{"compound": "CaCr3(P2O7)2", "space_group": "P21/c, #14", "method": "r2SCAN+U", "largest atom-resolved magnetic moment [μB]": 3.20, "magnetic polarization J [T]": 0.00, "ferromagnetic stabilization energy relative to the lowest competing magnetic order [meV per magnetic atom]": -26}
{"compound": "MgMnF6", "space_group": "R-3, #148", "method": "r2SCAN+rVV10", "remark": "the magnetic order is undecided", "largest atom-resolved magnetic moment [μB]": 2.42, "magnetic polarization J [T]": 0.39, "ferromagnetic stabilization energy relative to the lowest competing magnetic order [meV per magnetic atom]": 0.0}
{"compound": "Ti2TaTl", "space_group": "P4/mmm", "method": "r2SCAN", "largest atom-resolved magnetic moment [μB]": 0.53, "magnetic polarization J [T]": 0.00, "abs((N_↑ − N_↓)/(N_↑ + N_↓)) at EF [%]": 0.00, "ferromagnetic stabilization energy relative to the lowest competing magnetic order [meV per magnetic atom]": -5}
{"compound": "NbFeSi", "space_group": "Pnma, #62", "method": "r2SCAN+rVV10", "largest atom-resolved magnetic moment [μB]": 2.31, "magnetic polarization J [T]": 0.00, "abs((N_↑ − N_↓)/(N_↑ + N_↓)) at EF [%]": 0.00, "ferromagnetic stabilization energy relative to the lowest competing magnetic order [meV per magnetic atom]": -69}
{"compound": "Fe7Ti5O18", "space_group": "P1, #1", "method": "r2SCAN+U", "largest atom-resolved magnetic moment [μB]": 3.94, "magnetic polarization J [T]": 0.74, "ferromagnetic stabilization energy relative to the lowest competing magnetic order [meV per magnetic atom]": -43}
{"compound": "TiMn2Ga5", "space_group": "I4/mmm, #139", "method": "r2SCAN", "largest atom-resolved magnetic moment [μB]": 3.19, "magnetic polarization J [T]": 0.59, "abs((N_↑ − N_↓)/(N_↑ + N_↓)) at EF [%]": 24, "ferromagnetic stabilization energy relative to the lowest competing magnetic order [meV per magnetic atom]": 14}
{"compound": "NaLuCu6O8", "space_group": "Pm-3, #200", "method": "r2SCAN+U", "largest atom-resolved magnetic moment [μB]": 0.60, "magnetic polarization J [T]": 0.00, "ferromagnetic stabilization energy relative to the lowest competing magnetic order [meV per magnetic atom]": -70}
{"compound": "AgCr2Te4", "space_group": "Fd-3m, #227", "method": "r2SCAN", "largest atom-resolved magnetic moment [μB]": 3.13, "magnetic polarization J [T]": 0.35, "abs((N_↑ − N_↓)/(N_↑ + N_↓)) at EF [%]": 24, "ferromagnetic stabilization energy relative to the lowest competing magnetic order [meV per magnetic atom]": 34}
{"compound": "Sr3Co2O6", "space_group": "C2/c, #15", "method": "r2SCAN+U", "largest atom-resolved magnetic moment [μB]": 2.94, "magnetic polarization J [T]": 0.00, "ferromagnetic stabilization energy relative to the lowest competing magnetic order [meV per magnetic atom]": -1, "experiment": "Sr3Co2O6 (R-3c): saturation moment per atom = 0.4091 μB (powder, in a saturating field, SQUID magnetometry)"}
{"compound": "Ca5Si2Sb", "space_group": "I4/mcm, #140", "method": "r2SCAN", "remark": "the magnetic order is undecided", "largest atom-resolved magnetic moment [μB]": 0.05, "magnetic polarization J [T]": 0.05, "abs((N_↑ − N_↓)/(N_↑ + N_↓)) at EF [%]": 13}
{"compound": "Y4CoCu3", "space_group": "Pm, #6", "method": "r2SCAN", "largest atom-resolved magnetic moment [μB]": 1.25, "magnetic polarization J [T]": 0.00, "abs((N_↑ − N_↓)/(N_↑ + N_↓)) at EF [%]": 0.00, "ferromagnetic stabilization energy relative to the lowest competing magnetic order [meV per magnetic atom]": -20}
{"compound": "Sr3GaWO7", "space_group": "I4mm, #107", "method": "r2SCAN+U", "largest atom-resolved magnetic moment [μB]": 0.35, "magnetic polarization J [T]": 0.00, "ferromagnetic stabilization energy relative to the lowest competing magnetic order [meV per magnetic atom]": -203}
{"compound": "RuBe2", "space_group": "P63/mmc, #194", "method": "r2SCAN", "remark": "the magnetic order is undecided", "largest atom-resolved magnetic moment [μB]": 0.32, "magnetic polarization J [T]": 0.13, "abs((N_↑ − N_↓)/(N_↑ + N_↓)) at EF [%]": 18, "ferromagnetic stabilization energy relative to the lowest competing magnetic order [meV per magnetic atom]": 1}
{"compound": "KBa2As", "space_group": "P-3m1, #164", "method": "r2SCAN", "remark": "the magnetic order is undecided", "largest atom-resolved magnetic moment [μB]": 0.04, "magnetic polarization J [T]": 0.04, "abs((N_↑ − N_↓)/(N_↑ + N_↓)) at EF [%]": 42}
{"compound": "Mg2ScCr3S8", "space_group": "R-3m", "method": "r2SCAN", "largest atom-resolved magnetic moment [μB]": 2.79, "magnetic polarization J [T]": 0.00, "ferromagnetic stabilization energy relative to the lowest competing magnetic order [meV per magnetic atom]": -2}
{"compound": "Mn3Ni", "space_group": "P63/mmc, #194", "method": "r2SCAN", "largest atom-resolved magnetic moment [μB]": 3.70, "magnetic polarization J [T]": 0.80, "abs((N_↑ − N_↓)/(N_↑ + N_↓)) at EF [%]": 39, "ferromagnetic stabilization energy relative to the lowest competing magnetic order [meV per magnetic atom]": -199}
{"compound": "D03 FeCo3", "method": "r2SCAN", "largest atom-resolved magnetic moment [μB]": 2.94, "magnetic polarization J [T]": 2.24, "abs((N_↑ − N_↓)/(N_↑ + N_↓)) at EF [%]": 71, "ferromagnetic stabilization energy relative to the lowest competing magnetic order [meV per magnetic atom]": 289}
{"compound": "Mn6AlSi", "space_group": "C2/m, #12", "method": "r2SCAN", "remark": "the magnetic order is undecided", "largest atom-resolved magnetic moment [μB]": 3.32, "magnetic polarization J [T]": 0.00, "abs((N_↑ − N_↓)/(N_↑ + N_↓)) at EF [%]": 0.00}
{"compound": "TiNiSb", "space_group": "F-43m", "method": "r2SCAN", "largest atom-resolved magnetic moment [μB]": 0.46, "magnetic polarization J [T]": 0.00, "abs((N_↑ − N_↓)/(N_↑ + N_↓)) at EF [%]": 0.00, "ferromagnetic stabilization energy relative to the lowest competing magnetic order [meV per magnetic atom]": -9}
{"compound": "BaGdSb", "space_group": "I4/mmm", "method": "r2SCAN", "largest atom-resolved magnetic moment [μB]": 7.57, "magnetic polarization J [T]": 0.87, "abs((N_↑ − N_↓)/(N_↑ + N_↓)) at EF [%]": 53, "ferromagnetic stabilization energy relative to the lowest competing magnetic order [meV per magnetic atom]": 11}
{"compound": "MgV8O20", "space_group": "Pm, #6", "method": "r2SCAN+rVV10", "remark": "the magnetic order is undecided", "largest atom-resolved magnetic moment [μB]": 0.40, "magnetic polarization J [T]": 0.07, "ferromagnetic stabilization energy relative to the lowest competing magnetic order [meV per magnetic atom]": 0.0}
{"compound": "SrRu2", "space_group": "Fd-3m, #227", "method": "r2SCAN", "largest atom-resolved magnetic moment [μB]": 1.15, "magnetic polarization J [T]": 0.45, "abs((N_↑ − N_↓)/(N_↑ + N_↓)) at EF [%]": 13, "ferromagnetic stabilization energy relative to the lowest competing magnetic order [meV per magnetic atom]": 61}
{"compound": "CoSb(PO4)2", "space_group": "P-1, #2", "method": "r2SCAN+U+rVV10", "remark": "the magnetic order is undecided", "largest atom-resolved magnetic moment [μB]": 2.57, "magnetic polarization J [T]": 0.12, "ferromagnetic stabilization energy relative to the lowest competing magnetic order [meV per magnetic atom]": -1}
{"compound": "Li3Ni2Al3", "space_group": "P-62m, #189", "method": "r2SCAN", "remark": "the magnetic order is undecided", "largest atom-resolved magnetic moment [μB]": 0.07, "magnetic polarization J [T]": 0.01, "abs((N_↑ − N_↓)/(N_↑ + N_↓)) at EF [%]": 15, "ferromagnetic stabilization energy relative to the lowest competing magnetic order [meV per magnetic atom]": 1}